Simulation summary

PBEsol0 predicts that YScTa2O8 (#3) has a theoretical band gap E_g of 6.49 eV. PET-OMat-S (machine-learned potential) predicts that CuGe2 (#69) has a V/N of 16.3 Å^3/atom. DFT (r2SCAN) gives Li4Ru3NiO8 (#166) a magnetic moment per atom of 0.38 μ_B/atom. DFT (PBEsol) predicts that AgCu5AlSn (#160) has an E_f of -0.02 eV per atom. HSE06@PBE gives GaAl3N4 (P-43m) (+2% biaxial strain in the (001) plane) a theoretical band gap E_g of 4.36 eV. In the lab, Al0.75Ga0.25N (alloy, wurtzite, P63mc) shows a band gap of 5.25 eV (film, 300 K, deep-UV photoluminescence). DFT (PBE) predicts that magnesium chloride (#136) (-1% (001) biaxial strain) has a lowest zone-center optical phonon frequency (negative if imaginary) of 36.97 1/cm, an ε_∞ (isotropic average) of 2.988, an orientationally averaged refractive index in the long-wavelength limit of 1.728 and a refractive index difference n_e − n_o of 0.012. Experimentally, unstrained MgCl2 (hexagonal) has a refractive index of 1.59 (at 589 nm, lower of two listed values). DFT (LDA) gives PtCu (#123) an E_f of -0.11 eV per atom. DFT (r2SCAN) predicts that SnSi3O8 (#5) (remark: doubtful: it includes the strain energy of another functional's geometry) has an E_f of -2.64 eV per atom. MS2 gives In2BAs3 (#156) a near-Fermi-level density of states (DOS, window half-width ≈ 0.2 eV) of 0.047 states/eV per atom. DFT (PBEsol) predicts that LuMn4Al8 (#139) (at 8 gigapascals) has a V/N of 13.5 Å^3/atom. PBE+D3(BJ) predicts that Re3S4Cl (#2) (ε_biax = +3% in the (001) plane, all other strains zero) has a mean nearest-neighbour distance of 2.389 Å, a d_min(Re–first shell) of 2.330 Å and a longest Re bond length in the first coordination shell of 2.645 Å. DFT (PBEsol) gives BaSrZr2O6 (#38) (ε_[010] = -1.5%, uniaxial) a V/N of 14.3 Å^3/atom. SevenNet-l3i5 (machine-learned potential) gives Ta2O5 (Cmmm) (+2.4% uniaxial strain along [010]) a V/N of 14.3 Å^3/atom. In experiments on unstrained Ta2O5 (Pmmm), the volume is 12.73 Å³/atom (diffraction). optB88-vdW predicts that boron nitride (#42) has an E_f of -1.61 eV per atom. As measured, BN (phase not stated) has a formation enthalpy of -248.3 kJ/mol (298 K). DFT (PBEsol) predicts that MnFeNi2 (#123) (-3% (001) biaxial strain) has a magnetic moment per atom of 0.00 μ_B/atom. DFT (LDA) predicts that Co2NiCu2Al5 (#99) has a near-Fermi-level density of states (DOS, window half-width ≈ 0.2 eV) of 0.428 states/eV per atom and a highest spin moment of any atom of 0.242 μB. Tersoff (force field) gives silica (#180) (ε_[0001] = +2%, uniaxial) a V/N of 14.3 Å^3/atom. When unstrained SiO2 (P6222) is measured, the volume is 13.23 Å³/atom (diffraction). DFT (LDA) gives ScGaN2 (P4/mmm) (on the lattice of ScInN2) a theoretical band gap E_g of 0.00 eV. hybrid DFT (HSE06) gives a two-dimensional crystal of W2S3Se a theoretical direct gap E_g,dir of 2.390 eV. DFT (r2SCAN) predicts that CaF2-type PtGa2 has a theoretical band gap E_g of 0.00 eV. Experimentally, PtGa2 (Fm-3m) has a band gap of 0 eV (CaF2 type, a metal, no gap). PBE+D3(BJ) predicts that Cd2ZnTe3 (#119) (ε_[001] = -3%, uniaxial) has a V/N of 32.2 Å^3/atom. DFT (PBEsol) gives a two-dimensional crystal of lead selenite (+1.5% in-plane biaxial strain) a theoretical direct gap E_g,dir of 3.773 eV. DFT (PBEsol) predicts that BaSrZrTiO6 (I-4) (remark: doubtful) has a hole eff. mass (directional harmonic avg.) of 1.399 mₑ. DFT (PBE) predicts that Pb2CGe (Cm) has a mean first-shell distance at the Pb site of 2.386 Å.